| Compound | Symmetry | System | Method | Remark | Result | measured |
|---|---|---|---|---|---|---|
| ZrNbF6 | Fm-3m | - | PBE | doubtful | DOS within ~0.4 eV of EF 0.821 states/eV per atom | - |
| PtCo7Ge7Si | Cm | - | r2SCAN | - | DOS within ~0.4 eV of EF 0.509 states/eV per atom | - |
| TaSn3Se8 | P2/m | -1% biaxial strain parallel to (010) | PBE+D3(BJ) | - | DOS within ~0.4 eV of EF 0.245 states/eV per atom; E_strain 1.308 meV per atom; mean biaxial stress (tension positive) -0.834 GPa | - |
| ReCrO4 | Immm | - | PBE | - | DOS within ~0.4 eV of EF 0.357 states/eV per atom; highest spin moment of any atom 2.452 μ_B | ReCrO4 (C2/m): ordered moment = 1.91 μB (for Cr, 2 K, neutron powder diffraction) |
| ordered W0.75Mo0.25Si2 | P2/m | +2.4% uniaxial strain parallel to [001] | PBEsol | - | DOS within ~0.4 eV of EF 0.132 states/eV per atom; E_strain 10.60 meV per atom; σ_uniaxial (tensile > 0) 10.33 GPa | - |
| ordered Ga0.125Al0.875As | C2/m | uniaxially strained by -2.25% along [100], zero transverse strain | PBEsol | - | DOS within ~0.4 eV of EF 0.217 states/eV per atom; E_strain 5.103 meV per atom; σ_uniaxial (tensile > 0) -4.063 GPa | - |
| NiAl5 | R-3c | - | BLYP | - | DOS within ~0.4 eV of EF 0.475 states/eV per atom | - |
| InB2P3 | Cmcm | - | PW91 | doubtful | DOS within ~0.4 eV of EF 0.267 states/eV per atom | - |